## ThAl2 (P6/mmm)
DFT-PBEsol results
formation energy from the elements: -0.42 eV/atom
measured: formation enthalpy = -140 kJ/mol (298 K, direct synthesis calorimetry)

## orthorhombic ordered Ga<sub>0.2</sub>Al<sub>0.8</sub>Sb (Imm2)
TPSS results
remark: doubtful: it includes the strain energy of another functional's geometry
formation energy from the elements: -0.13 eV/atom

## HfSiO4 (Pmma)
RPBE results
remark: doubtful: it includes the strain energy of another functional's geometry
formation energy from the elements: -2.94 eV/atom
measured: HfSiO4 (hafnon (zircon structure), I41/amd): formation enthalpy = -2050.6 kJ/mol (298 K, drop solution calorimetry)

## rhombohedral Mo<sub>3</sub>Ru<sub>3</sub>Co (R3m)
PET-OMat-S (machine-learned potential) results
formation energy from the elements: 0.17 eV/atom

## Hf2SiGeTe8 (Cm)
PBE+D3(BJ) results
formation energy from the elements: -0.45 eV/atom

## hexagonal Cu<sub>12</sub>AlZnBi<sub>2</sub> (P-6m2)
vdW-DF-cx results
remark: doubtful: it includes the strain energy of another functional's geometry
formation energy from the elements: 0.14 eV/atom

## orthorhombic ordered Cd<sub>2.5</sub>Zn<sub>0.5</sub>PBi (Cmmm)
DFT-PBEsol results
formation energy from the elements: 0.13 eV/atom

## trigonal HfSeTe (P3m1), two-dimensional (2D) nanosheet, layer number N = 1
DFT-PBE results
remark: doubtful: it includes the strain energy of another functional's geometry
formation energy from the elements: -1.09 eV/atom